| compound | symmetry | system | method | net spin moment [μB/atom] | measured |
|---|---|---|---|---|---|
| InPr3N | Pm-3m, no. 221 | (001) in-plane biaxial strain of -1.6% | PBEsol | 1.35 | - |
| L11 PtCo | - | - | PBE | 1.09 | PtCo (P4/mmm): net moment = 1.2 μB/atom |
| CoNiBr4 | - | sheet, +0.75% biaxial strain in its plane | PBE | 0.83 | - |
| CrPI | P-6m2, no. 187 | constrained to the MoPI lattice | LDA (VWN) | 0.52 | - |